Computed values

PET-OMat-S+D3(BJ) (machine-learned potential) gives 1T-HfSe2 a bulk modulus of 40 GPa.
PET-MAD-S 1.6 (machine-learned potential) gives monoclinic CaMgZn2Sn2Se8 (space group C2) a bulk modulus of 28 GPa.
rigid-ion Morse (force field) predicts that cubic BaSrZr2O6 (space group Fm-3m) has a bulk modulus of 181 GPa.
MACE-MPA-0 (machine-learned potential) predicts that Y2BiSb (space group P4/mmm) has a bulk modulus of 55 GPa.
MACE-MPA-0 (machine-learned potential) predicts that monoclinic Sn2BiSb3Te8 (space group Pm) has a bulk modulus of 34 GPa.
DFT-PBE predicts that Sb2SeTe2 (space group P21/m) has a bulk modulus of 14 GPa. In the lab, Sb2SeTe2 (R-3m) shows a bulk modulus of 44 GPa (powder, high-pressure X-ray diffraction).
SevenNet-0 (machine-learned potential) predicts that rhombohedral Al4NiAg3 (space group R-3m) has a bulk modulus of 116 GPa.
MACE-MPA-0 (machine-learned potential) predicts that tetragonal CoPdPt2Ge2Si2 (space group I4mm) has a bulk modulus of 164 GPa.
Stillinger-Weber (force field) predicts that Hg5Se2Te3 (space group Imm2) has a bulk modulus of 46 GPa.
SevenNet-l3i5 (machine-learned potential) gives tetragonal Hf2GeSiO8 (space group I-4) a bulk modulus of 226 GPa.
PET-OMat-S (machine-learned potential) gives VCoSi (space group F-43m) a bulk modulus of 190 GPa.
DFT-PBEsol gives cubic BaSnO3 a bulk modulus of 152 GPa. As measured, it has a bulk modulus of 145.87 GPa (cubic, ceramic, 298 K, about 95% dense, derived from measured E and G).
PET-OMAD-S (machine-learned potential) predicts that hexagonal HfWN2 (space group P-6m2) has a bulk modulus of 291 GPa.
PET-OMAD-S (machine-learned potential) gives orthorhombic Al7GaP2As6 (space group Imm2) a bulk modulus of 70 GPa.
EAM (force field) predicts that Al (space group Fm-3m) has a bulk modulus of 75 GPa. Experiment gives it a bulk modulus of 70 GPa (typical value).
Stillinger-Weber (force field) gives cubic ordered CdSe0.75S0.25 (space group P-43m) a bulk modulus of 55 GPa.